Simulation summary

With GGA-PBEsol, we obtain for C1 Ca2 La1 P1 in P4mm, No. 99 (at 2 GPa) a volume of 23.6 Å3/atom.
With MACE-MPA-0 (machine-learned potential), we obtain for Ag1 O2 Y1 in P6$_3$/mmc, No. 194 a volume of 17.2 Å3/atom.
As measured, PbTiO3 (P4mm) has a volume of 12.66 Å³/atom (90 K, diffraction). Calculations on cubic PbTiO$_3$ in Pm$\bar{3}$m, No. 221 (started as Pm-3m) with revPBE yield a volume of 12.7 Å3/atom.
With PET-OMat-S (machine-learned potential), we obtain for B4 Fe3 Ni1 in Pm, No. 6 a volume of 7.9 Å3/atom.
Calculations on BaMg2P2 in P-3m1 (+2.25% biaxial strain in the (0001) plane) with GGA-PBEsol yield a volume of 25.3 Å3/atom.
With GGA-PBEsol, we obtain for Eu1 O4 Sr1 V1 in I4mm, No. 107 (-2% uniaxial strain along [100]) a volume of 12.5 Å3/atom.
With PBE+U, we obtain for V5FeO9F3 in Amm2 a volume of 11.1 Å3/atom.
Calculations on Mo1 W1 in Pmm2, No. 25 with EAM (force field) yield a volume of 15.9 Å3/atom.